Calculated properties

a (1 1 0)-oriented Fe1 Ni1 surface [I4₁/amd, No. 141] (slab thickness = 9.9 Å) was studied in PET-OMat-S (machine-learned potential), where its E_surf equals 2.33 J/m2.

Ta5Al3 [Cmmm] was studied in optB86b-vdW, where its electronic density of states near the Fermi level (within about 0.4 eV) equals 0.619 states/eV per atom.

Within MS0, Lu substituting for Hf in HfZr2S4Se2 [P3m1] (1 in 4) (remark: doubtful: it includes the strain energy of another functional's geometry) is found to have a substitution energy of 0.30 eV.

Within LDA, a (1 1 0)-oriented Ag4 In1 Sc5 surface [P4/mmm, No. 123] (slab thickness = 9.6 Å) is found to have an electronic density of states near the Fermi level (within about 0.2 eV) of 1.082 states/eV per atom.

Zr on the Ta site in Co9 Mo1 Ta1 W1 [R3m, No. 160] (substitution level 1/4) was studied in HSE06, where its electronic density of states near the Fermi level (within about 0.4 eV) equals 0.403 states/eV per atom.

Within PET-OMat-S (machine-learned potential), Mn5 Ta4 Ti1 [P4/mmm, No. 123] is found to have a bulk modulus K of 214 GPa.

Hf1 Mg1 Sc2 [R3̄m, No. 166] was studied in HSE06 (remark: doubtful: it includes the strain energy of another functional's geometry), where its heat of formation equals 0.01 eV atom⁻¹.

A neutral Pd vacancy (next to 4 Al and 8 Pt) in Pt4Pd3Al [I4/mmm] (32-atom cell, from the pure elements) was studied in r2SCAN, where its defect formation energy equals 0.95 eV.

zircon-type lutetium vanadate [I4₁/amd, No. 141] was studied in HSE06, where its computed direct band gap equals 4.589 eV. Experiment gives it a band gap of 3.87 eV (luminescence excitation spectra).

Within PET-OMat-S (machine-learned potential), La4 Sr1 [I4/mmm, No. 139] (remark: without LO-TO splitting) is found to have a top zone-centre optical mode of 93 cm⁻¹.

Within PET-OMat-S (machine-learned potential), Ta substituting for Sc in Sc2FeRh5B2 [P4/mbm] (1 in 8) is found to have a substitution energy of 1.32 eV.

Cd2 Hg1 S1 Se2 [Cmc2₁, No. 36] was studied in Stillinger-Weber (force field), where its V/N equals 26.8 Å^3/atom.

Within r²SCAN+D3(BJ), a (0 1 0)-oriented Cd1 Se4 Te1 Zn4 surface [Imm2, No. 44] (slab thickness = 8.2 Å) (remark: doubtful: it includes the strain energy of another functional's geometry) is found to have an E_surf of 0.49 J/m2.

YGaSc4Al4N10 [C2] was studied in PET-MAD-S 1.6+D3(BJ) (machine-learned potential), where its V/N equals 10.1 Å^3/atom.

hexagonal diamond Si [P63/mmc] was studied in HSE06, where its computed largest energy gap near the Fermi level equals 0.996 eV and its computed HOMO-LUMO gap equals 0.996 eV. In experiments on Si (P63/mmc), the band gap is 1.2 eV (4-layer polytype, optical transmission).

F substituting for O in SrRuTeO6 [P312] (1 in 18) was studied in PBEsol (remark: doubtful), where its computed largest energy gap near the Fermi level equals 0.380 eV.

Within HISS, Sn2GeSSe5 [P3m1] is found to have a computed largest energy gap near the Fermi level of 0.783 eV and a computed HOMO-LUMO gap of 0.783 eV.

Within Stillinger-Weber (force field), CdHgZn8S2Te8 [Cm] is found to have a bulk modulus K of 60 GPa.

Within DD-RSH-CAM, neutral interstitial Ag in Ag3 S3 Se1 V1 [R3m, No. 160] (32-atom simulation cell) is found to have a computed HOMO-LUMO gap of 2.134 eV, a M_tot per cell of 1 Bohr magnetons and a largest local spin magnetic moment μ_spin of 1.087 Bohr magnetons.

Within HSE06, the (110) surface of Sc4ZrZn [P4/mmm] (6.8 Å film) is found to have an electronic density of states near the Fermi level (within about 0.2 eV) of 1.346 states/eV per atom.

Ga substituting for Sn in SrSnF6 [R-3] (1 in 4) was studied in PBEsol, where its substitution energy equals 3.19 eV.

Within PBEsol, Al5 Cu1 Pt2 [Cmmm, No. 65] is found to have a V/N of 14.6 Å^3/atom.

Within MACE-MPA-0 (machine-learned potential), a (1 1 0)-oriented FeB-type titanium monoboride surface (slab thickness = 8.1 Å) is found to have an E_surf of 3.21 J/m2.

Within PBEsol, Ga1 Na1 Se2 [I4̄2d, No. 122] is found to have a ρ of 3.963 g/cm3, an average nearest-neighbour interatomic distance of 2.535 Å, an a-axis lattice constant of 6.667 Å, a c-axis lattice parameter of 9.451 Å and an average nearest-neighbor distance around Na (CN = 4) of 2.889 Å.

Si on the Ge site in Ge1 Sn1 Sr2 Zn2 [P6̄m2, No. 187] (substitution level 1/4) was studied in optB88-vdW (remark: doubtful: it includes the strain energy of another functional's geometry), where its substitution energy equals 0.36 eV.

a (112̄0)-oriented Cd3 Hg2 S2 Te3 surface [R3m, No. 160] (slab thickness = 4.4 Å) was studied in vdW-DF2, where its ionization energy equals 5.44 eV.

VW3O8 [Immm] was studied in r2SCAN, where its heat of formation equals -2.24 eV atom⁻¹.

A neutral Pt-on-S antisite (next to 3 Nb) in Nb2 Pt1 S4 Se2 [C2/m, No. 12] (pure-element reservoirs, 27-atom supercell) was studied in r²SCAN+rVV10, where its defect formation energy equals 2.00 eV.

Within HISS, a neutral Po-site vacancy in a sheet of Br1 Po1 Rh1 (36-atom simulation cell) (remark: doubtful) is found to have an electron affinity of 3.89 eV.

Within HSE06, a neutral Rh vacancy in Ti4RhPd [P4/mmm] (54-atom cell) is found to have an electronic density of states near the Fermi level (within about 0.4 eV) of 0.508 states/eV per atom.

A neutral Se vacancy (site 6 of 7) in Cd4Zn4Se7Te [P3m1] (48-atom cell) was studied in r2SCAN, where its average displacement of first-nearest-neighbor atoms away from the defect site equals 0.000 Å and its maximum host-atom displacement equals 0.823 Å.

Within r2SCAN, a (1 1 0)-oriented Au1 Sn1 surface [Pm3̄m, No. 221] (slab thickness = 9.9 Å) is found to have an electronic density of states near the Fermi level (within about 0.2 eV) of 0.426 states/eV per atom.